GGA-PBEsol gives a 2D sheet of Hf4Se3S5 (biaxial strain ε_∥ = -2.4%) an electron affinity of 5.33 eV. DFT-LDA predicts that mercury zinc sulfide (HgZn3S4) [P3m1, no. 156] ((0001) biaxial strain, ε = +1.5%) has a conduction-band effective mass of 0.11 m_0. HSE06@PBE gives a 2D sheet of W2SeTe3 (+3% in-plane uniaxial strain perpendicular to the shortest lattice vector, other dimensions fixed) a calculated smallest direct gap of 1.507 eV. GGA-PBE gives GaAl3P2Sb2 [P-4m2, no. 115] ((001) biaxial strain, ε = +1%) an orientationally averaged effective hole mass (harmonic average) of 0.193 m_0, an energy relative to the unstrained structure of 1.444 meV per atom and an average in-plane stress (tensile positive) of 0.949 GPa. GGA-PBEsol gives scandium gold cadmium germanide (Sc2AuCdGe2) [Pmm2, no. 25] a ΔE_f of -0.54 eV per atom. optB86b-vdW predicts that Pb4S3Se [P2/c, no. 13] (remark: doubtful: it includes the strain energy of another functional's geometry) has a ΔE_f of -0.65 eV per atom. PBE0@PBE predicts that sodium lead oxide (Na4PbO4) [P-1, no. 2] (at the lattice parameters of Na4SnO4) has a calculated E_gap of 3.58 eV. GGA-PBEsol predicts that tantalum niobium oxide (TaNbO4) [Pmmm, no. 47] has a ΔE_f of -2.67 eV per atom. r²SCAN predicts that intermetallic Mg4Ag3Au [Im-3m, no. 229] ((001) biaxial strain, ε = -0.75%) (remark: doubtful: the k-mesh, or the interpolation on it, may be too coarse) has a crystallographic density D_x of 7.238 g/cm3, a mean nearest-neighbour distance of 2.845 Å, a shortest Mg–neighbor distance in the first coordination shell of 2.845 Å, a longest center-to-vertex distance in the Mg coordination polyhedron of 2.845 Å and an ε_⊥ (normal to the (001) plane) of 0.818 %. PBE+D3(BJ) predicts that AlB7P8 [Imm2, no. 44] (at 1.5 GPa) has a cell length a of 3.258 Å, a unit-cell parameter b of 26.32 Å, a unit-cell edge length c of 5.748 Å, a crystallographic density D_x of 2.361 g/cm3, a mean nearest-neighbour distance of 1.875 Å and a shortest Al–neighbor distance in the first coordination shell of 2.061 Å. GGA-PBEsol predicts that strontium nitride (Sr2N) [R-3m, no. 166] (at the lattice parameters of Ca2N) has a DOS near E_F (about ±0.2 eV) of 0.353 states/eV per atom and an average Fermi velocity of 4.227 10⁵ m/s. r2SCAN+rVV10 gives PtCoNiPdSi8 [R3m, no. 160] a ΔE_f of -0.34 eV per atom. GGA-PBEsol predicts that copper aluminum chromium selenide (CuAlCr2Se6) [R3, no. 146] has a mean atomic volume of 19.0 Å3/atom. Experimentally, ReO2 (phase not stated) has a formation enthalpy of -432.9 kJ/mol, or -1.496 eV/atom (298 K). vdW-DF predicts that ReO2 [P42/mnm] has a ΔE_f of -1.54 eV per atom. GGA-PBEsol predicts that intermetallic Ru5Rh [P-6m2, no. 187] has a mean atomic volume of 13.3 Å3/atom. r²SCAN predicts that HfZr2N3 [Immm] (+1% biaxial strain in the (100) plane) has a longest center-to-vertex distance in the N coordination polyhedron of 2.319 Å and an ε_⊥ (normal to the (100) plane) of -0.662 %. GGA-PBEsol gives GaB2N3 [Imm2, no. 44] ((001) biaxial strain, ε = -1.6%) a static relative permittivity of 9.1. GGA-PBEsol gives TiSiC2 [P3m1, no. 156] ((0001) biaxial strain, ε = +1.5%) (remark: without LO-TO splitting) a highest Γ-point phonon frequency of 712 cm⁻¹. PBE+D3(BJ) gives sodium indium chloride (NaInCl4) [C2/m, no. 12] a ΔE_f of -1.46 eV per atom. In the lab, Pd (Fm-3m) shows a volume of 14.71 Å³/atom (diffraction). GGA-PBE predicts that hcp Pd has a mean atomic volume of 15.4 Å3/atom. PET-OMat-S (machine-learned potential) predicts that Co6AsP [C2, no. 5] has a Voigt–Reuss–Hill shear modulus of 52.11 GPa and an isotropic Young's modulus in the Voigt–Reuss–Hill (VRH) scheme of 142.9 GPa. GGA-PBE predicts that intermetallic FeGa3 [P42/mnm, no. 136] ((001) biaxial strain, ε = -1.5%) (remark: doubtful) has an orientationally averaged effective hole mass (harmonic average) of 1.156 m_0. GW (G0W0@PBE) predicts that orthorhombic KNbO3 has a calculated E_gap of 3.18 eV. r²SCAN gives mercury tin sulfide (HgSn3S4) [R-3m, no. 166] a calculated E_gap of 0.00 eV. DFT-LDA predicts that ZrMoN2 [P-3m1] has a DOS near E_F (about ±0.2 eV) of 0.328 states/eV per atom and an average Fermi velocity of 3.617 10⁵ m/s. As measured, ZrTiCN (alloy, Fm-3m) has a Young's modulus of 430 GPa (sound velocity). GGA-PBEsol predicts that ZrTiCN [P4/mmm, no. 123] has a DOS near E_F (about ±0.2 eV) of 0.294 states/eV per atom, an average Fermi velocity of 6.687 10⁵ m/s, a Voigt–Reuss–Hill shear modulus of 185.0 GPa, an isotropic Young's modulus in the Voigt–Reuss–Hill (VRH) scheme of 449.5 GPa, an elastic stiffness coefficient c11 of 522.9 GPa and an elastic stiffness coefficient c12 of 183.6 GPa. DFT-LDA predicts that ZnPbPAs [P3m1, no. 156] has a Voigt–Reuss–Hill shear modulus of 25.90 GPa, an isotropic Young's modulus in the Voigt–Reuss–Hill (VRH) scheme of 68.25 GPa, an elastic stiffness coefficient c11 of 107.0 GPa, an elastic stiffness coefficient c12 of 55.00 GPa, an elastic stiffness coefficient c13 of 27.76 GPa and an elastic stiffness coefficient c33 of 126.1 GPa. r²SCAN gives Sc3BPb [Pm-3m] (+1.5% shear strain between [110] and [001]) a mean nearest-neighbour distance of 2.526 Å, a shortest B–neighbor distance in the first coordination shell of 2.336 Å and a longest center-to-vertex distance in the B coordination polyhedron of 2.336 Å. GGA-PBE predicts that lanthanum ruthenium aluminum oxide (La2RuAlO6) [I4/m, no. 87] (uniaxial [001] strain of +1.2%) has a total magnetic moment per atom of 0.10 μB/atom. GGA-PBEsol predicts that SnSi2 [Imm2] has a crystallographic density D_x of 3.971 g/cm3, a mean nearest-neighbour distance of 2.433 Å, a cell length a of 4.094 Å, a unit-cell parameter b of 12.29 Å, a unit-cell edge length c of 5.814 Å and an average nearest-neighbor distance at the 4-coordinate Sn site of 2.582 Å. MACE-MPA-0 (machine-learned potential) predicts that lithium manganese fluoride (Li2MnF4) [Cmmm, no. 65] has a Voigt–Reuss–Hill shear modulus of 26.62 GPa and an isotropic Young's modulus in the Voigt–Reuss–Hill (VRH) scheme of 70.50 GPa. DFT-LDA predicts that indium gallium phosphide (In3Ga2P5) [I-4m2, no. 119] (uniaxial [100] strain of +2.4%) has a mean atomic volume of 23.2 Å3/atom.